We ran DFT-PBEsol on CdSSeZn in Pmc2₁, no. 26 (uniaxial strain ε = +2.4% along [010]) (remark: without LO-TO splitting) and found that its maximum zone-center phonon frequency (no LO-TO splitting) is 279 1/cm.

We ran PW91 on Nb2Mo4IrPt in Pm (-0.8% uniaxial strain along [010]) and found that its calculated VBM–CBM gap is 0.00 eV.

When intermetallic FeRhPdNi in Pmmm, no. 47 is calculated with SevenNet-0 (machine-learned potential) (remark: doubtful: it relaxed to a cell whose proportions differ from the given one's by over 8%), the heat of formation is -0.01 eV atom⁻¹.

When CGeSiSn in Pmm2, no. 25 (P = 4 GPa) is calculated with DFT-PBE, the longest Ge bond length in the first coordination shell is 2.683 Å and the volume change is -4.202 %.

We ran HSE06@PBE on MoS₃SeW in P3m1, no. 156 (+1.2% biaxial strain parallel to (0001)) and found that its calculated VBM–CBM gap is 1.32 eV.

When Al₂BGaN₄ in Cm, no. 8 is calculated with HSE06@PBE, the calculated minimum direct band gap is 4.768 eV.

We ran DFT-PBEsol on AgCuGa2Se4 in I-4 (-2.25% uniaxial strain along [110], other dimensions held) (remark: doubtful: the gap is so narrow that the bands may be inverted) and found that its average electron effective mass is 0.04 m_e.

When InScZnO₄ (indium scandium zinc oxide) in R3m, no. 160 (uniaxial strain ε = +3% along [11̄00]) is calculated with DFT-PBEsol, the hole eff. mass (directional harmonic avg.) is 2.018 m_e, the E_strain is 4.676 meV atom⁻¹ and the σ_uniaxial (tensile > 0) is 4.254 GPa.

When intermetallic CeRhCd₂In₃ in P4̄m2, no. 115 is calculated with DFT-PBEsol, the mean atomic volume is 22.6 Å³ per atom.

When Ge₂SSe in Amm2, no. 38 is calculated with rev-vdW-DF2, the mean atomic volume is 21.5 Å³ per atom.

We ran DFT (LDA) on Cs₂PbSe₃ (cesium lead selenide) in C2/m, no. 12 (remark: doubtful) and found that its average electron effective mass is 1.38 m_e.

When rutile HfO2 in P42/mnm (+1% biaxial strain in the (001) plane) is calculated with DFT-PBE, the mean atomic volume is 12.9 Å³ per atom. In experiments on unstrained HfO2 (P21/c), the volume is 11.53 Å³/atom (diffraction).

When NaLi₃H₄ (sodium lithium hydride) in Pmmm, no. 47 (+1.5% biaxial strain parallel to (100)) is calculated with DFT-PBE, the ε(0) is 44.3.

We ran DFT (r2SCAN) on ZrWS₄ (zirconium tungsten sulfide) in P6̄m2, no. 187 (-1% biaxial strain parallel to (0001)) (remark: doubtful: the average over energy may be far from the value at the Fermi level itself, and can even change the other way) and found that its electronic density of states near the Fermi level (within about 0.2 eV) is 0.156 states/eV per atom.

We ran DFT (LDA) on GeSi₃ in R3m, no. 160 (+1% biaxial strain parallel to (0001)) and found that its calculated minimum direct band gap is 0.995 eV.

When ilmenite FeO₃Ti is calculated with MACE-MPA-0 (machine-learned potential), the mean atomic volume is 11.1 Å³ per atom. In the lab, it shows a volume of 10.53 Å³/atom (diffraction).

We ran rev-vdW-DF2 on NbW2MoSe8 in P3m1 (at 4 GPa) and found that its lattice constant a is 3.294 Å, its cell length c is 24.88 Å, its density is 8.441 g/cm3, its mean nearest-neighbor separation is 2.543 Å and its ⟨d⟩ from the Se site to its 3 NNs is 2.543 Å.

We ran MACE-MPA-0 (machine-learned potential) on intermetallic TiMoRu₂ in P4/mmm, no. 123 and found that its Voigt–Reuss–Hill shear modulus is 105.0 GPa, its Young's modulus E in the Hill approximation is 277.8 GPa, its C11 is 395.5 GPa, its C12 is 146.1 GPa, its C13 is 211.2 GPa and its C33 is 438.2 GPa.

When lead fluorosilicate in R3̄, no. 148 (under biaxial strain of +1% in the (101̄0) plane, other dimensions fixed) is calculated with DFT-PBEsol (remark: doubtful), the hole eff. mass (directional harmonic avg.) is 4.342 m_e.

When CHfNTi in P4/mmm, no. 123 (uniaxial strain ε = +0.8% along [001]) is calculated with DFT (LDA), the electronic density of states near the Fermi level (within about 0.2 eV) is 0.307 states/eV per atom and the average band velocity magnitude at EF is 6.406 10⁵ m/s.

When Mg₂Cd₃O₅ (magnesium cadmium oxide) in R3m, no. 160 is calculated with DFT-PBEsol, the density is 5.353 g/cm3, the mean nearest-neighbor separation is 2.059 Å, the lattice constant a is 3.412 Å, the cell length c is 42.99 Å and the ⟨d⟩ from the Cd site to its 4 NNs is 2.177 Å.

We ran DFT-PBE on an isolated sheet of HfTiS₆ (hafnium titanium sulfide) (remark: doubtful: it includes the strain energy of another functional's geometry) and found that its heat of formation is -1.07 eV atom⁻¹.

We ran MS2 on wurtzite boron nitride (P = 2 GPa) and found that its mean atomic volume is 5.8 Å³ per atom. Measurements on BN (F-43m) at ambient pressure find a volume of 5.91 Å³/atom (diffraction).

We ran DFT-PBEsol on ZnGeN2 in R3m and found that its lattice constant a is 3.183 Å, its cell length c is 15.76 Å, its density is 5.982 g/cm3, its mean nearest-neighbor separation is 1.873 Å and its longest N bond length in the first coordination shell is 2.080 Å.